Calculated properties

* PdSr₃O₄ in Pbam, #55: r2SCAN meta-GGA modulus of rigidity 30 GPa, elastic modulus (E) 82 GPa
* CdPbSiS₄ in Fdd2, #43, temperature: 300: r²SCAN+rVV10 lattice contribution to the thermal conductivity at 300 K, maximized over direction (Boltzmann equation, r2SCAN functional) 0.51 W/m-K, isotope-pure κ_ph at T = 300 K, averaged over directions (BTE, r2SCAN) 0.46 W/m-K, 4-phonon to total scattering rate ratio for heat-carrying modes (phonon BTE, r2SCAN, 300 K) 23.8 %, phonon mean-free-path at a normalised accumulated thermal conductivity of 0.5 at 300 K (Peierls–Boltzmann equation, r²SCAN) 40.3 nm, lattice thermal conductivity κ_a at 300 K from r2SCAN BTE calculations 0.44 W/m-K, κ_L along b at 300 K (r2SCAN, phonon BTE) 0.44 W/m-K
* Pr4W8Si8C3 in P4/mmm, (001) surface, another cut: r2SCAN meta-GGA surface energy γ 1.7 J m⁻²
* PdKRbP₂ in Cmc2₁, #36: r²SCAN+rVV10 ΔH_f -0.5 eV/atom
* Sn₂Ca₆NH in Fm-3m, #225: r2SCAN meta-GGA calculated E_gap 0.7 eV
* Sn₅PoTe₄ in R3m, #160: HSE06 hybrid DFT electron complexity factor (HSE06) 3.7, effective mass m* of electrons along the axis of smallest mass from the HSE06 hybrid functional 0.08 mₑ, largest principal electron effective mass (HSE06) 0.11 mₑ, smallest HSE06 direct gap between the first and second conduction bands near the band edge 0.37 eV, assured Fermi surface complexity factor for electrons from HSE06 3.7, assured electron DOS mass m_de calculated with the HSE06 hybrid functional 0.23 mₑ
* SnGe4Te5 in R3m, temperature: 600, bands: hse06, carriers: holes, doping: 19: r²SCAN's bands fitted to HSE06's (with spin-orbit coupling) band gap used in the calculation (HSE06 with spin-orbit coupling) 0.44 eV
* AlSb (aluminum antimonide) in P6₃mc, #186: r²SCAN+rVV10 ΔH_f -0.2 eV/atom; vs experiment: AlSb (F-43m): formation enthalpy = -50.4 kJ/mol (298 K, tabulated standard enthalpy)
* Pd₄CaTe₂ in P4₂/mnm, #136: DFT (PBEsol) D_calc 8.91 g/cm3, energy above the lowest-energy combination of other phases 3 meV atom⁻¹, DOS at the Fermi level 0.38 per eV per atom
* Ga₈Ge in Fmmm, #69: r2SCAN meta-GGA D_calc 6.41 g/cm3, energy above the lowest-energy combination of other phases 136 meV atom⁻¹, cohesive energy 2.82 eV/atom, DOS at the Fermi level 0.39 per eV per atom
* WZnMgO₄F₂ in P2/c, #13: r²SCANh calculated E_gap 4.4 eV
* SnP₂ in P-42₁m, #113: HSE06 hybrid DFT ΔH_f 0.0 eV/atom
* Sn₂InSb in R3m, #160: r2SCAN meta-GGA magnetic moment per atom 0.0 μB/atom
* AuZnCsTe₂ in Cmme, #67: an optimally tuned hybrid with spin-orbit coupling calculated E_gap 2.5 eV
* Cd₃HgS₄ in P-43m, #215: r²SCAN+rVV10 incompressibility 63 GPa
* AlMg₂Y₂LiB₁₂ in Pnma, #62: r2SCAN meta-GGA D_calc 3.62 g/cm3, energy above the lowest-energy combination of other phases 11 meV atom⁻¹, cohesive energy 5.50 eV/atom, DOS at the Fermi level 0.11 per eV per atom